{"formula": "cadmium aluminum hafnium oxide (CdAl₂HfO₆)", "sg": "P3̄m1, No. 164", "xc": "PBE", "Hill-averaged shear modulus G_H [GPa]": 63.90, "E_Hill [GPa]": 170.5, "elastic constant C11 [GPa]": 230.8, "elastic constant C12 [GPa]": 117.9, "elastic constant C13 [GPa]": 143.7}
{"formula": "intermetallic CoAgCu₂Al₆", "sg": "P3m1, No. 156", "case": "(112̄0) surface plane, 4.1 Å film", "xc": "PBEsol", "specific surface energy [J m⁻²]": 1.38}
{"formula": "zincblende GaN", "sg": "F4̄3m, No. 216", "case": "(110) surface plane, 9.7 Å film", "xc": "PBE", "mean nearest-neighbour (NN) spacing [Å]": 1.925, "separation of the film's two opposite outermost atomic planes [Å]": 8.106, "minimum interatomic distance [Å]": 1.862}
{"formula": "In2GaAlO6", "sg": "P-6m2", "case": "neutral O vacancy (next to 1 Ga and 3 In), 30-atom cell, from the pure elements", "xc": "MACE-MPA-0+D3(BJ) (machine-learned potential)", "energy of formation [eV]": 5.04}
{"formula": "aluminum fluoride (AlF₃)", "sg": "Cmcm, No. 63", "xc": "PBEsol", "cell parameter a [Å]": 6.982, "unit cell dimension b [Å]": 12.05, "lattice parameter c [Å]": 7.160, "measured": "a = 6.931, b = 12.002, c = 7.134 Å (diffraction, on the paper's own axes)"}
{"formula": "intermetallic CoAl₇", "sg": "P2/m, No. 10", "xc": "PET-OMat-S (machine-learned potential)", "V/N [Å3/atom]": 15.1}
{"formula": "3C-SiC", "sg": "F-43m", "xc": "LDA", "V/N [Å3/atom]": 10.1, "measured": "volume = 10.35 Å³/atom (diffraction)"}
{"formula": "Sb", "case": "(0001)-cut slab, about 11 Å thick", "xc": "WC", "remark": "doubtful", "DOS within ~0.2 eV of E_F [states/eV per atom]": 0.071}
{"formula": "SnSb2Te4", "case": "Fe substituting for Sn in a sheet, 1 in 4", "xc": "PBEsol", "work function Φ [eV]": 4.36}
{"formula": "Si₂CGe", "sg": "P3m1, No. 156", "case": "(112̄0) surface plane, 3.4 Å film", "xc": "PBE", "DOS within ~0.2 eV of E_F [states/eV per atom]": 0.122}
{"formula": "gallium tantalum selenide (GaTa₄Se₈)", "sg": "F4̄3m, No. 216", "case": "niobium substituting for tantalum, 25% Nb", "xc": "LDA", "remark": "doubtful", "DOS within ~0.4 eV of E_F [states/eV per atom]": 0.404}
{"formula": "RbBH₄", "case": "(001)-cut slab, about 10 Å thick (on the ordered crystal's own axes), with Cl for the outermost H", "xc": "optB88-vdW", "calculated smallest valence-to-conduction band gap at the same k-point [eV]": 1.221}
{"formula": "Al₃GaB₂N₆", "sg": "Cm, No. 8", "xc": "PET-OMAD-S (machine-learned potential)", "V/N [Å3/atom]": 9.8}
{"formula": "AlGa3P3As", "sg": "Amm2", "xc": "PET-OMat-S (machine-learned potential)", "E_form [eV atom⁻¹]": -0.44}
{"formula": "AlN", "sg": "F-43m", "case": "neutral N vacancy, 54-atom cell", "xc": "LDA", "remark": "doubtful: the moment doesn't fit the electron count, so bands are partly filled on this k-mesh", "total magnetization of the cell [μB]": 0.690, "maximum atom-resolved spin moment [μB]": 0.067}
{"formula": "copper gallium iodide (CuGaI₄)", "sg": "C2/m, No. 12", "case": "two-dimensional crystal, 1 layer", "xc": "LDA", "cleavage energy [J m⁻²]": 0.22}